Simulation summary

[the learned potential PET-MAD, at its own relaxed structure and not DFT's] SrSO4 in P2_1/m: volume V after geometry optimisation with a machine-learned force field = 12.96 Å³/atom, formation energy from a machine learning potential at its own optimized geometries = -2.394 eV/atom, formation energy with respect to competing phases, with relaxations and energies from the same ML interatomic potential = 38 meV/atom; vs measured: SrSO4 (Pnma): volume = 12.83 Å³/atom (diffraction); SrSO4 (celestite, Pnma): formation enthalpy = -345.3 kcal/mol (298 K)
[r2SCAN+rVV10] SnGa6HgAs8 in F-43m: total magnetic moment per atom = 0.00 μB per atom
[r2SCAN+rVV10] Sb2N2S3F12 in C2: E_f = -1.73 eV/atom
[HSEsol] AlLiSe2 in I-42d: calculated bandgap energy = 3.80 eV; vs measured: AlLiSe2 (Pna21): band gap = 3.6 eV (powder, optical band gap)
[r2SCAN+rVV10] ordered SrSn0.5Ge0.5 in Amm2: incompressibility = 41 GPa
[r2SCAN+DMFT on the frontier bands at 600 K, paramagnetic] layered LiTiO2 in R-3m, bands: r2scan, kelvin: 600: Eg from paramagnetic frontier-band DMFT = 0.0 eV, long-time local moment mz (frontier-band DMFT, PM phase) = 0.5 μB
[r2SCAN+rVV10] Ni2GeTe5 in R3m: E_f = -0.18 eV/atom
[PBEsol] Fe6ScSi6 in P6/mmm: modulus of rigidity (G) = 124 GPa, E = 309 GPa
[r2SCAN+rVV10] Co2NbAs3 in Pmn2_1: cell volume per atom = 14.6 Å³/atom
[r2SCAN+U+rVV10] NiBi2O5 in I4/mmm: maximum local magnetic moment = 1.58 μB, saturation magnetization = 0.00 T, magnitude of the spin polarisation P at the Fermi energy = 0.00 %, E(lowest non-FM order) − E(FM) = -37 meV per magnetic atom
[r2SCAN] Ni2HfN in P2_1/c: cell volume per atom = 11.3 Å³/atom
[r2SCAN+U+rVV10] FeBrCl2 in C2/c, (30-1) surface (remark: perhaps lowered by a distortion): specific surface energy = 0.15 J/m2